Computed values

| compound | symmetry | theory | volume [Å³/atom] | measured |
|---|---|---|---|---|
| Y16TiMo15O48 | P-1, No. 2 | r²SCAN+U | 12.3 | - |
| LiSn4Te5 | I4/mmm | r²SCAN+rVV10 | 30.2 | - |
| LaIn4 | Imma | r²SCAN+rVV10 | 26.2 | - |
| TaGeSi | P3_212, No. 153 | DFT-r2SCAN | 15.2 | - |
| Hf3CN2 | Immm, No. 71 | DFT-r2SCAN | 11.9 | - |
| zircon-type ScPO4 | I41/amd | DFT-r2SCAN | 10.5 | volume = 10.50 Å³/atom (diffraction) |
| Tb3NS3 | Pnma | DFT-HSE06 | 21.2 | - |
| Sr32V7WN32 | P1, No. 1 | DFT-r2SCAN | 18.8 | - |